compound & symmetry & system & theory & result & expt. \\
\hline
NiCo$_{2}$ & Fd$\bar{3}$m, cubic & - & DFT-r2SCAN & bulk modulus B 194 GPa & - \\
RhCoMn$_{2}$Li$_{2}$Sb$_{2}$ & P$\bar{4}$m2, tetragonal & - & DFT-r2SCAN & mean atomic volume 14.5 A^3/atom & - \\
ZrCu$_{2}$GeO$_{6}$ & C2/m, monoclinic & - & r2SCAN+U & heat of formation -2.02 eV/atom & - \\
ordered Sb$_{2}$Te$_{1.5}$Se$_{1.5}$ & Cm, monoclinic & - & r2SCAN+rVV10 & computed monolayer E$_{g}$,dir − E$_{g}$ 0.21 eV; IP of the freestanding monolayer 5.19 eV; vacuum potential step across an isolated monolayer 0.23 eV; computed ΔE$_{g}$ (free-standing 1L − bulk) 0.57 eV; areal magnetization of an isolated monolayer 0 μB per nm² & - \\
RuGa$_{2}$O$_{6}$ & Pbcn, orthorhombic & - & DFT-r2SCAN & crystal density 6.06 g cm⁻³; energy above the convex hull of competing phases 87 meV/atom; cohesive energy (E$_{coh}$) 4.70 eV/atom & - \\
alpha-PtNa$_{2}$O$_{3}$ & C2/c, monoclinic & - & DFT-HSE06 & computed smallest direct gap 3.32 eV & - \\
TiSr$_{2}$SiO$_{6}$ & P2$_{1}$/m, monoclinic & spin-unpolarized & DFT-r2SCAN & mean atomic volume 12.8 A^3/atom & - \\
yttrium nitride (YN) & P6$_{3}$/mmc, hexagonal & - & DFT-r2SCAN & mean atomic volume 17.1 A^3/atom & YN (Fm-3m): volume = 14.65 Å³/atom (diffraction) \\
Fe$_{4}$VZr & F$\bar{4}$3m, cubic & double counting: fixed, bands: pbesol, kelvin: 600 & PBEsol+DMFT at 600 K with a fixed double counting & magnetic-ion character at the poorer band edge in DMFT, set to 0 if gapless or if a wide band determines the gap 0.00 % & - \\
Be$_{3}$Fe & Pmmn, orthorhombic & - & DFT-r2SCAN & rigidity modulus 133 GPa; elastic modulus 284 GPa & - \\
Ba$_{3}$Li$_{4}$KH$_{11}$ & P2$_{1}$2$_{1}$2$_{1}$, orthorhombic & (011) surface plane & DFT-r2SCAN & specific surface energy 0.51 J m-2 & - \\
BaBeSiO4 & P63 & - & r2SCAN+rVV10 & mean atomic volume 12.8 A^3/atom & - \\
sulfur (S) & I222, orthorhombic & - & rev-vdW-DF2 & heat of formation 0.01 eV/atom & S (monoclinic, P21/c): formation enthalpy = 0.3 kJ/mol, or 0.00311 eV/atom (298 K, relative to rhombic S) \\
Fe$_{2}$MnN$_{3}$ & Imm2, orthorhombic & double counting: following, bands: r2scan, kelvin: 600 & r2SCAN+DMFT at 600 K, paramagnetic & energy gap from paramagnetic DMFT 0.0 eV & - \\
SnBeNb$_{6}$ & Pm$\bar{3}$, cubic & (221) surface plane & DFT-r2SCAN & WF 3.91 eV & - \\
CuBa$_{4}$N$_{3}$ & P$\bar{6}$m2, hexagonal & - & DFT-r2SCAN & maximum local magnetic moment 0.23 Bohr magnetons; magnetization 0.00 T; absolute value of the spin polarization at E$_{F}$ 0.00 %; FM stabilisation energy against the most favourable competing order -5 meV per magnetic atom & - \\